DFT results

| Crystal | Space group | Case | Functional | Remark | Volume per atom [Å³/atom] | expt. |
|---|---|---|---|---|---|---|
| ordered Hf₀.₅Zr₀.₂₅Ti₀.₂₅O₂ | Pmm2, orthorhombic | - | MACE-MPA-0 (machine-learned potential) | - | 11.2 | - |
| Na₆LiCuS₄ | C2/m, monoclinic | - | PET-MAD-S 1.6 (machine-learned potential) | - | 22.4 | - |
| ordered Sr₀.₅Ca₀.₅WO₄ | I4̄, tetragonal | P = 15 GPa | PBEsol | - | 11.8 | - |
| CsCl-type cesium iodide | - | - | SevenNet-0 (machine-learned potential) | - | 51.8 | volume 47.62 Å³/atom (diffraction) |
| trigonal selenium | P3₂21, trigonal | (0001) in-plane biaxial strain of -0.5% | r2SCAN+D3(BJ) | - | 26.8 | unstrained Se (P3121): volume 27.26 Å³/atom (diffraction) |
| bismuth antimonide | P6₃/mmc, hexagonal | - | MS2 | - | 31.4 | - |
| CdZn₂O₃ | Immm, orthorhombic | - | PET-OMat-S (machine-learned potential) | - | 11.4 | - |
| Zr₄PtZn | C2/m, monoclinic | (001) in-plane biaxial strain of -1% | PBEsol | - | 19.4 | - |
| AlB3N4 | Imm2 | - | GFN1-xTB (tight binding) | doubtful: it relaxed to a cell whose proportions differ from the given one's by over 8% | 11.6 | - |
| TaNb₂W₃C₅ | Cm, monoclinic | (010) in-plane biaxial strain of -2% | PBEsol | - | 11.1 | - |
| WTaC₂ | P4/mmm, tetragonal | - | MACE-MPA-0 (machine-learned potential) | - | 10.8 | - |
| RuCo₃Si₈ | C2/m, monoclinic | - | PBEsol | - | 13.1 | - |
| ordered RuGe₀.₇₅Si₀.₂₅ | R3, rhombohedral | - | PET-MAD-S 1.6+D3(BJ) (machine-learned potential) | - | 13.8 | - |
| SnSi₂CGe₂ | Imm2, orthorhombic | (010) in-plane biaxial strain of +1.2% | PET-OMAD-S (machine-learned potential) | - | 19.3 | - |
| MgAl | R3̄m, rhombohedral | -3% axial strain in the [11̄00] direction | MEAM (force field) | - | 19.6 | - |
| ordered Ge₀.₆₂₅Si₀.₃₇₅ | R3m, rhombohedral | (0001) in-plane biaxial strain of -1.5% | PET-OMat-S (machine-learned potential) | - | 21.9 | - |